half-Heusler YPdBi (No. 216) by MACE-MPA-0 (machine-learned potential) => cell volume per atom 25.4 Å³ per atom
monoclinic ordered Sc$_{0.5}$In$_{0.5}$N (No. 12) by DFT-PBE => cell volume per atom 12.3 Å³ per atom
monoclinic ScNb$_3$ (No. 10), -3% [100] uniaxial strain by DFT-PBEsol => cell volume per atom 18.2 Å³ per atom
hexagonal InTe (No. 187) by CHGNet 0.3.0+D3(BJ) (machine-learned potential) (remark: doubtful: it relaxed to a cell whose proportions differ from the given one's by over 8%) => cell volume per atom 35.0 Å³ per atom; vs experiment: InTe (Fm-3m): volume 29.22 Å³/atom (diffraction)
rhombohedral Bi$_2$Se$_3$, at p = 3 GPa by MACE-MPA-0+D3(BJ) (machine-learned potential) => cell volume per atom 26.7 Å³ per atom; vs experiment: Bi2Se3 (R-3m) at ambient pressure: volume 28.38 Å³/atom (diffraction)
monoclinic ordered Hf$_{0.25}$Zr$_{0.75}$S$_2$ (No. 12) by DFT-r2SCAN => cell volume per atom 19.6 Å³ per atom
rhombohedral ordered AlAs$_{0.5}$Sb$_{0.5}$ (No. 160), +2.4% biaxial strain parallel to (10$\bar{1}$0) by DFT-PBE => cell volume per atom 27.7 Å³ per atom
rhombohedral Hf$_2$Zr$_2$N$_3$ (No. 160), -2.25% biaxial strain parallel to (10$\bar{1}$0) by PET-OMAD-S (machine-learned potential) => cell volume per atom 12.8 Å³ per atom
tetragonal Sr$_2$CuCl$_4$I$_2$ (No. 139) by CHGNet 0.3.0 (machine-learned potential) (remark: doubtful: it relaxed to a cell whose proportions differ from the given one's by over 8%) => cell volume per atom 32.3 Å³ per atom
cubic Ge$_3$N$_4$ (No. 220) by revTPSS => cell volume per atom 11.6 Å³ per atom
rhombohedral Li$_4$Ru$_3$NiO$_8$ (No. 166) by DFT-PBEsol => cell volume per atom 9.0 Å³ per atom
monoclinic Si (No. 12), +3.6% [100] uniaxial strain by DFT-r2SCAN => cell volume per atom 21.5 Å³ per atom; vs experiment: unstrained Si (Fd-3m): volume 20.02 Å³/atom (298 K, diffraction)